Simulation summary

α-BW, -4.5% [001] uniaxial strain, lateral dimensions fixed by PET-OMAD-S (machine-learned potential) => E_strained − E_unstrained 38.29 meV/atom, uniaxial tensile stress (negative in compression) -28.61 GPa
orthorhombic NbO8V3 (space group Pmmm) by DFT-PBEsol => electronic density of states near the Fermi level (within about 0.4 eV) 0.546 states/eV per atom, spin polarization near the Fermi level 79.29 %, highest spin moment of any atom 1.013 Bohr magnetons
cubic CoFeNi2 (space group Fm-3m) by DFT-PBE => unit-cell parameter a 5.656 Å, crystal density 8.524 g/cm3, mean distance to the closest neighbouring atom 2.449 Å
tetragonal O2Sn (space group P4_2/nmc) by r²SCAN+SOC => atomic volume 11.4 Å^3/atom; vs lab value: O2Sn (P42/mnm): volume = 11.91 Å³/atom (diffraction)
tetragonal FeO6Sn2Ta (space group P4/mmm) by SevenNet-0 (machine-learned potential) (remark: not the ground state; without LO-TO splitting) => maximum zone-center phonon frequency (no LO-TO splitting) 653 cm⁻¹
orthorhombic AlGaInSb3 (space group Imm2) by HSE06@PBE => theoretical minimum direct band gap 0.838 eV
orthorhombic B2Fe2NiPt (space group Fmm2) by DFT-PBE => electronic density of states near the Fermi level (within about 0.2 eV) 0.703 states/eV per atom, spin polarization near the Fermi level -29.83 %, highest spin moment of any atom 2.150 Bohr magnetons
rhombohedral IrLi2O6Re (space group R3) by DFT-PBEsol => unit-cell parameter a 5.063 Å, cell parameter along the c axis 13.32 Å, crystal density 8.229 g/cm3, mean distance to the closest neighbouring atom 1.920 Å, shortest Li nearest-neighbour distance 1.935 Å, maximum distance from Li to its first-shell neighbors 1.943 Å